DFT results

| Compound | Space group | Case | Theory | Remark | Result | experimental value |
|---|---|---|---|---|---|---|
| tetragonal PbCs₂Cl₂I₂ | No. 139 | - | TPSS | - | calculated lowest direct bandgap 2.576 eV | optical gap 3.04 eV |
| Sn8S3SeTe4 | R-3m | - | r2SCANh | doubtful: the run may have ended in a false, metastable or unconverged electronic or spin state | calculated lowest direct bandgap 0.270 eV | - |
| cubic SnFeMnNb | No. 216 | - | HISS | - | calculated lowest direct bandgap 2.403 eV; directional harmonic mean hole mass ⟨1/mh*⟩⁻¹ 0.495 mₑ; Hill shear modulus 158.3 GPa; E_Hill 387.6 GPa; C11 431.5 GPa; C12 135.8 GPa | - |
| monoclinic InBiNa₂S₄ | No. 10 | - | HSE12s | - | calculated lowest direct bandgap 2.671 eV; directional harmonic mean hole mass ⟨1/mh*⟩⁻¹ 0.808 mₑ | - |
| Mg2Cd3S3Se2 | R3m | - | DFT-LDA | - | calculated lowest direct bandgap 1.011 eV | - |
| rhombohedral TaO₂H | No. 160 | - | GW (G₀W₀@HSE06) | - | calculated lowest direct bandgap 5.219 eV | - |
| cubic perovskite CsCaCl3 | Pm-3m | - | GGA-PBEsol | - | calculated lowest direct bandgap 5.574 eV | - |
| tetragonal Zn₃MgO₄ | No. 121 | uniaxial strain ε = -0.5% along [100] | evGW@r2SCAN | - | calculated lowest direct bandgap 4.143 eV | Mg0.25Zn0.75O (alloy, wurtzite, P63mc): band gap 3.8 eV (film, 300 K, optical absorption) |
| rhombohedral MgCaS₂ | No. 166 | - | ωB97X | - | calculated lowest direct bandgap 9.546 eV | - |
| monoclinic Sn₂Cd₂AsP₂Sb | No. 5 | - | B3LYP+SOC | - | calculated lowest direct bandgap 0.438 eV | - |
| rhombohedral thallium hexafluoroantimonate | No. 166 | strained +4.5% in shear between [1-100] and [11-20] | DFT-LDA | - | calculated lowest direct bandgap 4.441 eV | - |
| SiS2 | P3221 | - | HISS | - | calculated lowest direct bandgap 4.226 eV | - |
| orthorhombic magnesium metasilicate | No. 72 | - | evGW0@r2SCAN | - | calculated lowest direct bandgap 8.052 eV | MgSiO3 (enstatite, Pbca): band gap 8.8 eV (300 K, normal-incidence specular reflectance) |
| SnPb2SiO8 | C2/m | on the lattice of SnGe2SiO8 | HSE | - | calculated lowest direct bandgap 3.834 eV | - |
| rhombohedral GeAs₂Te₄ | No. 166 | ε_biax = +1.2% in the (0001) plane | HSE | - | calculated lowest direct bandgap 0.468 eV | - |
| tetragonal Ga₃In₂N₅ | No. 119 | - | HSE | - | calculated lowest direct bandgap 1.568 eV | Ga3In2N5 (alloy, P63mc): band gap 2.05 eV (film, optical transmission) |
| rhombohedral MgRbK₃As₂ | No. 160 | - | GGA-PBEsol | - | calculated lowest direct bandgap 0.529 eV | - |
| tetragonal Al₂GaInN₄ | No. 111 | - | HSE | - | calculated lowest direct bandgap 3.119 eV | - |
| tetragonal Ga₂Ca₃O₆ | No. 139 | P = 9 GPa | HSE | - | calculated lowest direct bandgap 4.513 eV | - |
| trigonal MgCa₂Se₃ | No. 164 | constrained to the Ca₂MgS₃ lattice | PBEsol+D3(BJ) | - | calculated lowest direct bandgap 2.932 eV | - |
| half-Heusler PtHfGe | - | ε_biax = +1.6% in the (111) plane | B3PW91 | - | calculated lowest direct bandgap 1.970 eV | - |
| monoclinic strontium metavanadate | No. 12 | +2.4% biaxial strain in (010), no Poisson relaxation | HSE | - | calculated lowest direct bandgap 4.360 eV | - |
| rhombohedral HgCd₃Se₄ | No. 160 | constrained to the Cd₃HgS₄ lattice | HSE | - | calculated lowest direct bandgap 1.146 eV | - |
| rhombohedral Al₄Ga₃Sb₇ | No. 160 | - | r2SCAN+D3(BJ) | - | calculated lowest direct bandgap 0.879 eV | - |